With DFT (LDA), we obtain for rhombohedral bismuth ferrite [R3c] (+2.25% shear, axes [11̄00] and [0001]) a net magnetic moment μ of 0.00 μB per atom. Measurements on BiFeO3 (perovskite) find a saturation moment per atom of 0.01 μB (in a saturating field, 5 K, weak ferromagnetism of canted antiferromagnet, epitaxial film, SQUID magnetometry).
Calculations on FeCo15Ni4 [P4/mmm] (at 5 GPa) with DFT-PBEsol yield a net magnetic moment μ of 1.44 μB per atom.
With PBEsol+SOC, we obtain for CoTi [Pm3̄m] (+1% (110) biaxial strain) a net magnetic moment μ of 0.34 μB per atom.
Calculations on Co₄FeTa [F4̄3m] with DFT (LDA) yield a net magnetic moment μ of 0.96 μB per atom.
Calculations on tetragonal SRO [I4/mcm] (external pressure of 1.5 GPa) with DFT (LDA) yield a net magnetic moment μ of 0.25 μB per atom. Experiment gives SrRuO3 (orthorhombic perovskite, Pnma) at ambient pressure a saturation moment per atom of 0.28 μB.
With rev-vdW-DF2, we obtain for W3VS7Te [P3m1] (spins ferromagnetic) a net magnetic moment μ of 0.07 μB per atom.
With DFT (LDA), we obtain for VHfSe₂Te₂ [Cm] a net magnetic moment μ of 0.21 μB per atom.
Calculations on Ni₅B₂ [Cmmm] with mBEEF yield a net magnetic moment μ of 0.26 μB per atom.
Calculations on Ni₂HgO₄ [Fd3̄m] with PBE+U yield a net magnetic moment μ of 0.29 μB per atom.
Calculations on MnCuNaSe₂ [Cm] (+1.6% (001) biaxial strain, out-of-plane dimension fixed) with DFT-r2SCAN yield a net magnetic moment μ of 0.00 μB per atom.
Calculations on Fe₂HfSr₃O₉ [P4/mmm] with DFT-r2SCAN yield a net magnetic moment μ of 0.53 μB per atom.
With DFT-HSE06, we obtain for Mn₂PtSc₃ [P4/mmm] a net magnetic moment μ of 1.27 μB per atom.
With DFT-PBEsol, we obtain for NiPdFe [Cmcm] a net magnetic moment μ of 1.25 μB per atom.
Calculations on Pt₄Co₂Ru₂Fe [Cm] with DFT-PBEsol yield a net magnetic moment μ of 0.68 μB per atom.
Calculations on Cr₂NiS₄ [C2/m] with DFT (LDA) yield a net magnetic moment μ of 0.60 μB per atom.
Calculations on SnV2Te3Se3 [P3m1] with DFT (LDA) yield a net magnetic moment μ of 0.24 μB per atom.
Calculations on UPO [P4/nmm] with PBEsol+U yield a net magnetic moment μ of 0.73 μB per atom.
With DFT-HSE06, we obtain for NpLi₃O₄ [Fmmm] a net magnetic moment μ of 0.25 μB per atom.
With DFT-HSE06, we obtain for VTiNb₂O₈ [Cmmm] a net magnetic moment μ of 0.25 μB per atom.
With DFT-PBEsol, we obtain for full-Heusler Fe₂MnSi a net magnetic moment μ of 0.75 μB per atom. As measured, Fe2MnSi (Fm-3m) has a saturation moment per atom of 0.525 μB (magnetization).
Calculations on Ta2MnSe4 [C2/m] (spins 120° spiral) with DFT (LDA) yield a net magnetic moment μ of 0.00 μB per atom.
With DFT-r2SCAN, we obtain for Cu₄AgU [F4̄3m] (remark: not the ground state) a net magnetic moment μ of 0.38 μB per atom.
Calculations on Nb₂VS₃Se₃ [P3m1] (at the lattice parameters of TaNb₂S₃Se₃) with rev-vdW-DF2 yield a net magnetic moment μ of 0.10 μB per atom.
With DFT-PBEsol, we obtain for Mn₂Pt₃Fe₂ [C2/m] (remark: not the ground state) a net magnetic moment μ of 1.94 μB per atom.